Calculated properties

RbSnBi in P63mc / LDA / energy of formation: -0.34 eV per atom
ScSF in No. 59 / GW (G0W0 from HSE06) / calculated smallest direct gap: 4.735 eV
IrPdSi (iridium palladium silicide) in No. 129, on the lattice of IrNiSi / HSE06 / calculated band gap: 0.00 eV
LiAcFeH6 (lithium actinium iron hydride) in No. 156, -1.5% uniaxial strain along [0001], other dimensions held / HSE06 / calculated band gap: 2.81 eV
BaVO2H in No. 123 / MACE-MPA-0 (machine-learned potential) (remark: without LO-TO splitting) / top optical phonon: 885 cm⁻¹
Hg2Mg2S3Te in No. 8 / TM / calculated band gap: 0.45 eV
Fr3YLu2S6 in C2/m / r2SCAN / calculated smallest direct gap: 2.799 eV
FeCo2Ni2 intermetallic in No. 160, -1.5% biaxial strain in the (0001) plane / PBEsol / volume: 10.3 Å³ per atom
K2TeBrCl5 in No. 107, +2.4% uniaxial strain along [100] / B3PW91 / calculated smallest direct gap: 3.733 eV
PdNi2Ag2In in P3m1 / PBEsol / reflectance at 589 nm: 60.48 % / refractive index at 589 nm: 2.448 / extinction coefficient at 589 nm: 3.590 / refractive index at 193 nm: 1.341 / extinction coefficient at 193 nm: 1.610
Si2H2Cl4 in P21/c / rVV10 / volume: 22.3 Å³ per atom
ordered BaSe0.8Te0.2 in No. 87 / r2SCAN (remark: doubtful) / mean electron mass: 0.42 electron masses
In3BSb4 in No. 166, at 6 GPa / SOGGA / volume: 21.9 Å³ per atom
PbMg2ZnSe4 (lead magnesium zinc selenide) in No. 6 / r2SCAN / mean electron mass: 0.53 electron masses
CoNi2In3 intermetallic in No. 164 / PBEsol / net moment: 0.10 μB per atom
Ti6Fe2Co3Ir intermetallic in No. 107 / PBEsol / net moment: 0.26 μB per atom
Mg2GeTe4 in I-42m, on the lattice of Mg2SiTe4 / PBEsol / bulk modulus: 23 GPa
ordered CdSe0.8Te0.2 in No. 160, +1% biaxial strain in the (11-20) plane / vdW-DF3-opt1 / volume: 30.0 Å³ per atom
V2NbGa2 in P4/mbm / HSEsol / density of states within about 0.2 eV of the Fermi level: 0.338 states/eV per atom
SrCaNi4F12 (strontium calcium nickel fluoride) in No. 12, +2% biaxial strain in the (001) plane / r2SCAN / largest spin moment on one atom: 1.757 μB / energy relative to the unstrained cell: 2.683 meV/atom / mean in-plane stress, positive in tension: 1.875 GPa
Ti5VSn2O2 in Amm2, at 3 GPa / PBEsol / volume: 14.1 Å³ per atom
pyrite-type IrO2 / PET-OMat-S (machine-learned potential) / volume: 10.0 Å³ per atom [experiment: IrO2 (P42/mnm): volume 10.68 Å³/atom (diffraction)]
C12H10Cl2ZnN2O4 in No. 2 / SevenNet-l3i5+D3(BJ) (machine-learned potential) / lowest optical phonon at the zone centre (negative if imaginary): 27.87 cm⁻¹
HfZr3O8 in C2/m / r2SCAN / mean distance from the Zr site to its 6 nearest neighbours: 2.107 Å